Simulation summary

* Fe$_2$MnSi (space group #166), -3% (11-20) biaxial strain: DFT (PBE) (remark: doubtful) magnetic moment 0.00 μB per atom; vs experiment: unstrained Fe2MnSi (Fm-3m): saturation moment per atom 0.4625 μB (2 K, spontaneous magnetization)